Compound	Symmetry	Case	measured	Method	Remark	Theoretical bandgap [eV]
Cd3Zn3Te3SSe2	Cm	-	-	DFT-PBEsol	-	0.39
CaCuIn2	Cmcm	-	-	DFT-HSE06	-	0.00
ZnMoO4	C2/c	-	ZnMoO4 (wolframite, P2/c): band gap = 3.22 eV	HISS	-	4.72
V3Cr2Al2	R-3m	(11-20) face, d_slab = 10.5 Å	-	DFT-PBEsol	-	0.00
HfNb2Se6	C2/m	2D form, 1L	-	r²SCAN+SOC	-	0.00
NiSbTe	P213	(001) surface, 12.5 Å film	-	N12	-	0.00
BiPO4	Cmcm	(100) face, d_slab = 7.0 Å	BiPO4 (P21/c): optical gap = 3.8 eV (from a Tauc plot for an indirect gap, at an unstated temperature, by diffuse reflectance, on a powder)	HSEsol	-	5.36
Mo2Zn	-	(10-10) film, about 12 Å thick ({211} on the underlying cubic axes), with W for the outermost Mo	-	DFT-HSE06	-	0.00
HgSe	Pmn2_1	(100) face, d_slab = 7.9 Å	bulk HgSe (F-43m): band gap = 0.0 eV (zero-gap material)	DFT-HSE06	doubtful: a label or description may not fit the structure that was computed	1.14
MgPtCuIn	F-43m	-	-	DFT (LDA)	-	0.00
InAlTe3	P21/c	(100) surface, 12.4 Å film	-	DFT-HSE06	-	1.69
Mg2InN	R-3m	(11-20) face, d_slab = 8.0 Å	-	DFT-HSE06	-	0.00
Fe5Ge	P-3m1	(11-20) surface, 6.0 Å film	-	DFT-HSE06	-	0.00
HgBiAs	R3m	(11-20) face, d_slab = 8.0 Å	-	DFT-HSE06	-	0.92
Ti2In2N	R-3m	(10-11) face, d_slab = 10.8 Å	-	vdW-DF2	-	0.00
Sc2NiGa	P4/mmm	(110) face, d_slab = 9.1 Å	-	DFT-HSE06	-	0.00